Benchmark for cubic carnegieite NaAlSiO4

Volume. Calculations give 14.1 Å³/atom with r²SCAN and 13.97 Å³/atom with r2SCAN+rVV10. Experiment gives 14.30 Å³/atom (diffraction).